Computed values

[mBEEF] VSiO2 in No. 166: DOS within ~0.2 eV of EF = 0.637 states/eV per atom, mean carrier speed at the Fermi energy = 3.580 10⁵ m/s
[WC] Mg5Lu in P4/mmm: DOS within ~0.2 eV of EF = 0.493 states/eV per atom
[r2SCAN] PtIrGeSi in No. 6, (010) plane strained biaxially by -0.75%: DOS within ~0.2 eV of EF = 0.135 states/eV per atom, strain energy = 1.931 meV/atom, average in-plane stress (tensile positive) = -2.655 GPa
[HSE06] ScGaGe in Cmcm: DOS within ~0.2 eV of EF = 0.303 states/eV per atom
[HSE06] alpha-MoB2 in P6/mmm, +1% uniaxial strain along [1-100]: DOS within ~0.2 eV of EF = 0.396 states/eV per atom, mean carrier speed at the Fermi energy = 7.816 10⁵ m/s, strain energy = 1.005 meV/atom, uniaxial stress (tension positive) = 3.922 GPa
[PBEsol] Pb4SiGe3 in Pmm2: DOS within ~0.2 eV of EF = 0.466 states/eV per atom
[BEEF-vdW] Hf3IrPdIn3 intermetallic in No. 174, (11-20) plane strained biaxially by -1%: DOS within ~0.2 eV of EF = 0.429 states/eV per atom
[PBEsol] WV4C5 (tungsten vanadium carbide) in No. 156: DOS within ~0.2 eV of EF = 0.621 states/eV per atom
[EV93] SnS in Amm2: DOS within ~0.2 eV of EF = 0.043 states/eV per atom
[r²SCAN+SOC] Ti4Ge2SnPb in No. 10: DOS within ~0.2 eV of EF = 0.564 states/eV per atom
[r2SCAN] ZrPt5Ag2 intermetallic in No. 139: DOS within ~0.2 eV of EF = 0.589 states/eV per atom, VRH shear modulus G = 66.95 GPa, Hill-averaged Young's modulus = 179.8 GPa, elastic tensor component C11 = 265.4 GPa, elastic tensor component C12 = 156.4 GPa, elastic tensor component C13 = 160.5 GPa
[r2SCAN] Ni4Zn3 in I4/mmm: DOS within ~0.2 eV of EF = 0.800 states/eV per atom, VRH shear modulus G = 59.55 GPa, Hill-averaged Young's modulus = 158.7 GPa, elastic tensor component C11 = 253.9 GPa, elastic tensor component C12 = 78.84 GPa, elastic tensor component C13 = 142.7 GPa
[LDA (VWN)] CdAu2Ga in P63/mmc: DOS within ~0.2 eV of EF = 0.204 states/eV per atom
[PBEsol] La2HfScGa4 intermetallic in No. 123: DOS within ~0.2 eV of EF = 0.624 states/eV per atom
[WC] double perovskite Ba2FeMoO6, (110) plane strained biaxially by -2.4%: DOS within ~0.2 eV of EF = 0.176 states/eV per atom, spin polarization ratio near the Fermi energy = -99.99 %, maximum local spin moment = 3.668 μB [experimental value: unstrained Ba2FeMoO6 (Fm-3m): ordered moment = 4.1 μB (for Fe, 10 K, neutron powder diffraction)]
[PBEsol] Hf3Pt2FeAl3 intermetallic in No. 189 (remark: doubtful): DOS within ~0.2 eV of EF = 0.491 states/eV per atom
[r2SCAN] Ca2Pd3As (calcium palladium arsenide) in No. 166: DOS within ~0.2 eV of EF = 0.420 states/eV per atom
[WC] Ru3Ge (ruthenium germanide) in No. 225: DOS within ~0.2 eV of EF = 1.410 states/eV per atom, mean carrier speed at the Fermi energy = 2.247 10⁵ m/s, spin polarization ratio near the Fermi energy = 6.39 %, maximum local spin moment = 0.839 μB
[PBEsol] WTiCSi in R3m: DOS within ~0.2 eV of EF = 0.757 states/eV per atom, mean carrier speed at the Fermi energy = 3.891 10⁵ m/s
[r²SCAN+rVV10] Hf2TaS5Te in No. 156: DOS within ~0.2 eV of EF = 0.346 states/eV per atom, VRH shear modulus G = 24.68 GPa, Hill-averaged Young's modulus = 60.64 GPa, elastic tensor component C11 = 125.1 GPa, elastic tensor component C12 = 27.99 GPa, elastic tensor component C13 = 10.87 GPa
[LDA] CaAu2Al in P63/mmc: DOS within ~0.2 eV of EF = 0.370 states/eV per atom
[PBEsol] Au3Cu intermetallic in No. 59, (001) plane strained biaxially by -1.6%: DOS within ~0.2 eV of EF = 0.303 states/eV per atom, strain energy = 5.542 meV/atom, average in-plane stress (tensile positive) = -3.343 GPa
[rSCAN] TaWCo6 intermetallic in No. 107: DOS within ~0.2 eV of EF = 0.864 states/eV per atom
[rVV10] Fe7Ru intermetallic in No. 225: DOS within ~0.2 eV of EF = 1.650 states/eV per atom, spin polarization ratio near the Fermi energy = -26.01 %, maximum local spin moment = 2.618 μB